First-principles data

Crystal & Space group & Case & experimental value & Theory & Remark & Result \\
\hline
Mo2Se3Te & P3m1 & -0.75% uniaxial strain along [0001] & Mo2Se3Te (alloy, P63/mmc): optical gap = 1.42 eV (1 layer, photoluminescence peak) & LAK & - & theoretical band gap 0.71 eV \\
B11 ZrAg & P4/nmm & - & - & LDA & - & DOS within ~0.2 eV of E_F 0.546 states/eV per atom; mean Fermi velocity ⟨v_F⟩ 5.101 10⁵ m/s \\
AlB3N4 & P3m1 & +2% biaxial strain in the (11-20) plane & - & PBE & - & electron band mass 0.81 m₀ \\
CdZnSn2O6 & R3 & -0.5% biaxial strain in the (0001) plane & - & SevenNet-0 (machine-learned potential) & - & E(ε) − E(0) 0.555 meV atom⁻¹; average in-plane normal stress (+ tensile, − compressive) -1.400 GPa \\
WC-type niobium mononitride & - & +1.5% biaxial strain in the (0001) plane & - & MACE-MPA-0 (machine-learned potential) & - & E(ε) − E(0) 11.51 meV atom⁻¹; average in-plane normal stress (+ tensile, − compressive) 11.05 GPa \\
VCr2N3 & P-6m2 & - & - & SevenNet-0 (machine-learned potential) & without LO-TO splitting & maximum zone-center phonon frequency (no LO-TO splitting) 683 cm^-1 \\
KAg2BN2 & I4/mmm & - & - & PET-OMat-S (machine-learned potential) & - & volume 15.5 Å3/atom \\
K2Sr8Si3S5 & Fmm2 & - & - & r²SCAN & - & volume 30.2 Å3/atom \\
SnPbGe2 & P-4m2 & - & - & MACE-MPA-0 (machine-learned potential) & - & K_0 36 GPa \\
ceria (cerium(IV) oxide) & - & +4.5% uniaxial strain along [111], other dimensions held & unstrained CeO2 (fluorite, Fm-3m): electronic permittivity = 5.31, refractive index = 2.2 (infrared) & PBE & - & lowest ω_opt(Γ) (< 0 if imaginary) 211.4 cm^-1; average high-frequency dielectric constant 8.124; mean long-wavelength refractive index 2.850 \\
Ga2NP & P3m1 & - & - & PBE & - & lowest ω_opt(Γ) (< 0 if imaginary) 91.28 cm^-1 \\
PtSSe & C2/m & +4.5% biaxial strain in the (010) plane & - & PBE+D3(BJ) & - & theoretical band gap 0.00 eV \\
In4AlP3As2 & R3m & -0.8% biaxial strain in the (0001) plane & - & MACE-MPA-0 (machine-learned potential) & - & volume 26.2 Å3/atom \\
HfZrN2 & P-6m2 & - & - & vdW-DF-cx & - & DOS within ~0.2 eV of E_F 0.263 states/eV per atom; mean Fermi velocity ⟨v_F⟩ 6.317 10⁵ m/s \\
Co3NiSi8 & Pmmm & - & - & LDA & - & DOS within ~0.4 eV of E_F 0.283 states/eV per atom \\
YAlO3 (yttrium monoaluminate) & R-3c & +1.5% biaxial strain in the (0001) plane & - & PW91 & - & E(ε) − E(0) 6.598 meV atom⁻¹; average in-plane normal stress (+ tensile, − compressive) 6.812 GPa \\
CrAsO4 (chromium(III) arsenate) & Cmcm & - & CrAsO4 (phase not stated): formation enthalpy = -1062.1 kJ/mol (298.15 K) & r²SCAN & not the ground state & E_f -1.78 eV atom⁻¹ \\
Zn3SeTe2 & C2221 & - & - & MACE-MPA-0 (machine-learned potential) & - & G_VRH 22.04 GPa; Young's modulus (Voigt–Reuss–Hill average) 57.35 GPa; largest normal-mode wavenumber at the simulation cell's Brillouin-zone center 200.7 cm^-1; relative energy vs. I-4m2 ordering -8.425 meV atom⁻¹ \\
Ba2ZrTiO6 & Fm-3m & - & - & PBEsol & - & E_f -3.31 eV atom⁻¹ \\
RuH3 & R-3c & at 12 GPa & - & r²SCAN & - & magnetization M 0.00 μB/atom \\
TiAgIr2 & P4/mmm & - & - & PBEsol & - & E_f -0.31 eV atom⁻¹ \\
ThSbTe & P4/nmm & +2% biaxial strain in the (100) plane, other dimensions held & - & r²SCAN & - & theoretical band gap 0.00 eV \\
rock-salt RbF & Fm-3m & - & volume = 22.43 Å³/atom (diffraction) & MACE-MPA-0+D3(BJ) (machine-learned potential) & - & volume 22.4 Å3/atom \\
GeBi3SbTe7 & P3m1 & -1.2% biaxial strain in the (0001) plane & - & r2SCAN+rVV10 & - & directionally averaged hole effective mass (harmonic mean) 0.163 m₀; E(ε) − E(0) 2.330 meV atom⁻¹; average in-plane normal stress (+ tensile, − compressive) -0.921 GPa \\
c-boron nitride & - & - & volume = 5.91 Å³/atom (diffraction) & PBE & - & volume 5.9 Å3/atom \\
LaYAl2O6 & R32 & -2% uniaxial strain along [0001] & - & PBEsol & - & theoretical direct gap E_g,dir 4.414 eV \\
Pb2NbTiO6 & P4mm & - & - & MACE-MPA-0 (machine-learned potential) & - & lowest ω_opt(Γ) (< 0 if imaginary) 38.45 cm^-1 \\
Hf4Zr3C3N4 & I4mm & - & - & PET-MAD-S 1.6 (machine-learned potential) & - & elastic stiffness constant C44 125.1 GPa \\
HfSnO4 & P2_1/c & +3% uniaxial strain along [001] & - & HSE06@PBE & - & theoretical band gap 4.27 eV \\
hexagonal close-packed metallic lithium & - & - & - & r²SCAN & - & DOS within ~0.2 eV of E_F 0.450 states/eV per atom; mean Fermi velocity ⟨v_F⟩ 8.591 10⁵ m/s \\
In2GaAs3 & I-4m2 & -1.2% biaxial strain in the (001) plane & - & PBEsol & without LO-TO splitting & maximum zone-center phonon frequency (no LO-TO splitting) 244 cm^-1 \\
WMoN2 & P-6m2 & +2% biaxial strain in the (0001) plane & - & PET-MAD-S 1.6 (machine-learned potential) & - & E(ε) − E(0) 12.28 meV atom⁻¹; average in-plane normal stress (+ tensile, − compressive) 9.363 GPa \\